Pb3Ti2O5F4 in I4/mmm, P = 16 GPa
functional: HSE06
computed Eg^dir: 2.910 eV

C4H6O2 in P21/c
functional: evGW0@r²SCAN
computed Eg^dir: 9.303 eV

CdSc2SnO6 in R3, ε_[0001] = -1%, uniaxial
functional: HSE06
computed Eg^dir: 4.308 eV
median optical excitation energy: 9.473 eV

B8P6SbAs in Amm2, ε_[001] = -1.2%, uniaxial
functional: DD-RSH-CAM
computed Eg^dir: 1.730 eV

In2Ga3As4Sb in R3m
functional: SOGGA11-X
computed Eg^dir: 1.538 eV

PbGeSi3 in Imm2, lattice fixed to that of SnGeSi3
functional: HSE06
computed Eg^dir: 0.848 eV

MnNF in Pmn21, P = 2 GPa
functional: HSE06
computed Eg^dir: 1.336 eV
largest on-site spin moment: 2.830 μB

SnI3F in Pnma, P = 4.5 GPa
functional: r²SCAN+D3(BJ)
computed Eg^dir: 0.517 eV

PbCdS2 in P3m1, lattice fixed to that of PbCdSe2
functional: HSE06@PBE
remark: doubtful: a control may not isolate what it is meant to, or may not be quite as described
computed Eg^dir: 2.372 eV

C18H8N4O2 in C2/m
functional: HSE06+D3
computed Eg^dir: 2.892 eV

Rb2TeBr2Cl2I2 in C2/m
functional: GLLB-SC
computed Eg^dir: 3.442 eV

YNaGe2S4 in P2/m
functional: HSE06
computed Eg^dir: 1.807 eV

ordered Hg0.4Zn0.6S0.6Te0.4 in R3m
functional: r2SCAN
computed Eg^dir: 0.180 eV

beta-tellurium dioxide in Pbca, ε_[001] = -0.8%, uniaxial
functional: HSE06+D3
computed Eg^dir: 3.444 eV
measured: unstrained TeO2 (Pbca): optical gap 3.7 eV (optical absorption)

C16H4Cl4N4 in P-1, -0.5% (010) biaxial strain
functional: PBEsol0
computed Eg^dir: 3.000 eV

C30H32N2O2 in P-1
functional: DD-RSH-CAM
computed Eg^dir: 2.381 eV

Ag3CuS2 in I41/a, -1.6% (001) biaxial strain
functional: DD-r²SCANH
computed Eg^dir: 1.793 eV
median optical excitation energy: 4.791 eV
measured: unstrained Ag3CuS2 (room-temperature tetragonal, I41/amd): band gap 1.05 eV (powder, 300 K, diffuse reflectance)

HgZn2Te3 in Imm2
functional: MN15
computed Eg^dir: 2.242 eV

SrNiSeO6 in P312
functional: GW (G0W0@PBE)
computed Eg^dir: 2.518 eV

MgAg2SiTe4 in I-42m
functional: r²SCAN+D3(BJ)
computed Eg^dir: 1.008 eV

ZrSn3S8 in P3m1
functional: HSE06+D3(BJ)
computed Eg^dir: 2.427 eV

ScIn3C3 in P63/mmc, on the lattice of ScGa3C3
functional: evGW0@r²SCAN
computed Eg^dir: 1.352 eV

CdI2-type silicon disulfide
functional: mBEEF
computed Eg^dir: 2.560 eV

ordered Ta1.5Nb0.5O5 in Cm, +0.8% (001) biaxial strain
functional: HSE06
computed Eg^dir: 3.285 eV
strain energy: 2.794 meV atom⁻¹
half-trace of the in-plane stress tensor (compression negative): 4.294 GPa